Formula; Space group; Case; Method; Remark; Result; lab value
Ca3Zn6As3BiP2; #157; under uniaxial strain of +0.8% in the [11-20] direction; HSEsol; -; computed energy band gap 0.98 eV; -
rhombohedral KNbO3; #160; -; GW (G0W0 from PBE); -; computed energy band gap 3.85 eV; -
MnVO3; R-3; -; GGA-PBEsol; -; total magnetic moment per atom 0.80 μ_B/atom; -
MnFePt intermetallic; #42; in the unit cell of MnFeNi; RPBE; -; total magnetic moment per atom 0.00 μ_B/atom; -
c-BN; -; -; LDA; -; V/N 5.8 A^3/atom; volume 5.91 Å³/atom (diffraction)
B1 TaC; -; under uniaxial strain of -1.5% in the [111] direction; LAK; doubtful: it includes the strain energy of another functional's geometry; energy relative to the unstrained structure 8.674 meV/atom; -
K2HgTiTe4 (potassium mercury titanium telluride); #121; (001)-plane biaxial strain: -1.5%; mBJ; -; computed energy band gap 1.47 eV; -
SiO2; I-4m2; -; MACE-MPA-0 (machine-learned potential); -; V/N 21.4 A^3/atom; SiO2 (P3121): volume 12.58 Å³/atom (diffraction)